Simulation summary

Calculations on Hf2VS3Se3 (P3m1) with rVV10 yield a largest spin moment on one atom of 1.248 μB.
With r²SCAN, we obtain for NiY2GeO6 (#148) a largest spin moment on one atom of 1.671 μB.
With HSE12, we obtain for Mg2VO3 (#12) a largest spin moment on one atom of 2.373 μB.
Calculations on TiWS2Te2 (P-6m2) (-2% uniaxial strain along [11-20]) with r²SCAN yield a largest spin moment on one atom of 0.099 μB.
Calculations on CsScMnCl6 (P312) with revPBE0 yield a largest spin moment on one atom of 4.660 μB.
With HSE, we obtain for FrFeF6 (#166) (using the FrRuF6 cell parameters) (remark: doubtful: two programs disagree under PBEsol) a largest spin moment on one atom of 2.630 μB.
With DFT-LDA, we obtain for NiSnO3 (R3c) (remark: not the ground state) a largest spin moment on one atom of 1.515 μB.
Calculations on CsErS2 (R-3m) (+2.4% biaxial strain in the (0001) plane, other dimensions held) with LDA+U yield a largest spin moment on one atom of 2.908 μB.
With DFT-LDA, we obtain for Ba2RuTlO6 (#225) (using the Ba2RuAlO6 cell parameters) a largest spin moment on one atom of 1.661 μB.
Calculations on tetragonal rutile vanadium dioxide (under 5 GPa pressure) with HSE yield a largest spin moment on one atom of 0.886 μB.
Calculations on K2NiF2Br2 (#12) with HSE yield a largest spin moment on one atom of 1.707 μB.
Calculations on TaV2MoSe6 (#146) (under 5 GPa pressure) with TASK (remark: doubtful) yield a largest spin moment on one atom of 2.456 μB.
Calculations on TiReSeTe3 (#156) with SOGGA (remark: doubtful) yield a largest spin moment on one atom of 0.101 μB.
Calculations on WVS2Se2 (P-6m2) with r²SCAN+D3(BJ) yield a largest spin moment on one atom of 1.044 μB.
With r²SCAN, we obtain for BaCoSiO6 (P312) (remark: not the ground state) a largest spin moment on one atom of 1.640 μB.
Calculations on Ni2Cl5F3 (#8) with r²SCAN (remark: not the ground state; doubtful) yield a largest spin moment on one atom of 1.595 μB.
Calculations on Pb2NiF6 (#147) (using the Sn2NiF6 cell parameters) with HSE yield a largest spin moment on one atom of 1.802 μB.
Calculations on gadolinium scandate (#62) (-2% axial strain in the [001] direction) with GGA-PBEsol yield a largest spin moment on one atom of 6.846 μB, an energy relative to the unstrained cell of 3.274 meV/atom and a uniaxial stress, positive in tension of -4.168 GPa.
Experimentally, Gd2O2S (P-3m1) has an ordered moment of 6.78 μB (powder, for Gd, 1.8 K, magnetisation plateau above 12 T). Calculations on hexagonal Gd2O2S (P-3m1) with r²SCAN yield a largest spin moment on one atom of 6.861 μB.
Calculations on La2FeAlO6 (#87) ((001) biaxial strain, ε = -1.5%) with HISS (remark: not the ground state) yield a largest spin moment on one atom of 4.192 μB, an energy relative to the unstrained cell of 5.914 meV/atom and a mean in-plane stress, positive in tension of -5.729 GPa.
With MS1, we obtain for NaDyS2 (R-3m) (-1% biaxial strain in the (11-20) plane) a largest spin moment on one atom of 4.761 μB.
Calculations on NiY2SiO6 (#148) with PBEsol+SOC yield a largest spin moment on one atom of 1.539 μB and a largest orbital moment on one atom, in size of 0.136 μB.
With rVV10, we obtain for NiGa2S4 (C2/m) a largest spin moment on one atom of 1.203 μB.
Calculations on MgVO3 (#63) ((100) biaxial strain, ε = +1.6%) with PBEsol+SOC yield a largest spin moment on one atom of 0.993 μB and a largest orbital moment on one atom, in size of 0.012 μB.
With HSE, we obtain for OsAgO4 (#82) a largest spin moment on one atom of 0.540 μB.
With r²SCAN, we obtain for CoCd3O4 (#47) a largest spin moment on one atom of 2.623 μB.
Calculations on VPtS3Te (#156) with HISS yield a largest spin moment on one atom of 1.744 μB.
Calculations on VTl2F4 (#139) (+2.4% biaxial strain parallel to (001), zero out-of-plane strain) with r²SCAN yield a largest spin moment on one atom of 2.387 μB, an energy relative to the unstrained cell of 7.648 meV/atom and a mean in-plane stress, positive in tension of 2.872 GPa.
Calculations on Ti2S3 (C2/m) (on the lattice of Sc2S3) with HSE yield a largest spin moment on one atom of 0.961 μB.
With LC-ωPBE, we obtain for molybdenum tribromide (#12) a largest spin moment on one atom of 2.464 μB.
Calculations on Mg2V2IBr7 (Cm) with rVV10 (remark: not the ground state) yield a largest spin moment on one atom of 2.655 μB.
Calculations on HfVSi2O7 (#5) (under 1.5 GPa pressure) with WC yield a largest spin moment on one atom of 2.487 μB.